Computed values

Q: What does PBE+D3(BJ) give for SnGeO4 (space group P-421m) (remark: doubtful: it includes the strain energy of another functional's geometry)?
A: The enthalpy of formation is -1.72 eV/atom.

Task: estimate the DFT-PBE result for Mg6SiGe2 (space group Immm) (remark: doubtful: it includes the strain energy of another functional's geometry).
Answer: enthalpy of formation -0.23 eV/atom

Q: What does DFT (LDA) give for BiSbO2Br2 (space group Imma) (remark: doubtful: it includes the strain energy of another functional's geometry)?
A: The enthalpy of formation is -1.41 eV/atom.

Task: estimate the WC result for InGa3Al2As5N (space group Cm).
Answer: enthalpy of formation -0.28 eV/atom

Q: What does PET-OMat-S (machine-learned potential) give for Mo3CrN4 (space group P-3m1)?
A: The enthalpy of formation is -0.51 eV/atom.

Task: estimate the DFT (LDA) result for an atomically thin sheet of cobaltous iodide (space group P-3m1) (layer count 1) (remark: doubtful: it includes the strain energy of another functional's geometry).
Answer: enthalpy of formation -0.27 eV/atom

Task: estimate the DFT (LDA) result for a sheet of NbWS3Se (space group Cm) (1 layer) (remark: doubtful: it includes the strain energy of another functional's geometry).
Answer: enthalpy of formation -1.03 eV/atom

Task: estimate the PET-MAD-S 1.6 (machine-learned potential) result for L12 AuCu3 (space group Pm-3m).
Answer: enthalpy of formation -0.03 eV/atom
When it is measured, the formation enthalpy is -29 kJ/mol (320 K).

Task: estimate the PW91 result for CsRbZrF6 (space group P3m1).
Answer: enthalpy of formation -3.72 eV/atom

Task: estimate the PET-MAD-S 1.6 (machine-learned potential) result for MoSeTe (space group P21/m) (remark: doubtful: it includes the strain energy of another functional's geometry).
Answer: enthalpy of formation -0.50 eV/atom

Task: estimate the r2SCAN+rVV10 result for Y2Al3InN6 (space group C2/m) (remark: doubtful: it includes the strain energy of another functional's geometry).
Answer: enthalpy of formation -1.28 eV/atom

Task: estimate the SevenNet-l3i5 (machine-learned potential) result for SnSi5C6 (space group P31m).
Answer: enthalpy of formation -0.05 eV/atom